Task: estimate the PBE result for InBAl4N6 in Cm.
Answer: CBM effective mass 0.34 m_e

Task: estimate the PBE result for Nb$_4$Fe$_2$C in Fd$\bar{3}$m, #227.
Answer: net spin moment 0.48 μB per atom

Task: estimate the rSCAN result for rocksalt BaS (at 1.5 GPa).
Answer: calculated VBM–CBM gap 2.51 eV
Measurements on BaS (rock salt, Fm-3m) at ambient pressure find a band gap of 3.8 eV.

Task: estimate the PET-MAD-S 1.6+D3(BJ) (machine-learned potential) result for orthorhombic ZnGeN2 in Pna21.
Answer: mean atomic volume 11.2 Å³/atom
In experiments on it, the volume is 11.40 Å³/atom (diffraction).

Task: estimate the HSE06@PBE result for CdHgZn$_2$Te$_4$ in Cm, #8 (+3% uniaxial strain along [010], other dimensions held).
Answer: calculated smallest valence-to-conduction band gap at the same k-point 0.913 eV

Q: What does LDA give for Mg$_2$Co in P6$_2$22, #180?
A: The net spin moment is 0.29 μB per atom.

Task: estimate the PBEsol result for DyCeFe2Si2 in P4mm (+0.5% biaxial strain in the (001) plane).
Answer: average DOS within approximately ±0.2 eV of the Fermi level 1.756 states/eV per atom, DOS spin polarization near E$_F$ -58.88 %, maximum atom-resolved spin moment 4.694 μB, strain energy E$_s$ 0.545 meV atom⁻¹ and mean biaxial stress (tension positive) 1.209 GPa

Task: estimate the r2SCAN result for TiVC$_2$ in R$\bar{3}$m, #166 (+2% biaxial strain in the (11-20) plane).
Answer: mean atomic volume 9.8 Å³/atom

Q: What does MACE-MPA-0 (machine-learned potential) give for Ti$_3$V$_2$Ge$_3$ in P6$_3$/mcm, #193 (-1.6% uniaxial strain along [0001])?
A: The mean atomic volume is 15.0 Å³/atom.

Q: What does PBE0 give for tetragonal rutile SnO$_2$?
A: The calculated smallest valence-to-conduction band gap at the same k-point is 3.103 eV.
In the lab, SnO2 (P42/mnm) shows a band gap of 3.7 eV (rutile, 0 K).

Q: What does PET-OMat-S (machine-learned potential) give for LaRh2Ge2 in I4/mmm?
A: The formation enthalpy is -0.91 eV atom⁻¹.

Q: What does HSE06@PBE give for CdInGaSe4 in I-4 (-4.5% biaxial strain in the (110) plane)?
A: The calculated VBM–CBM gap is 1.72 eV.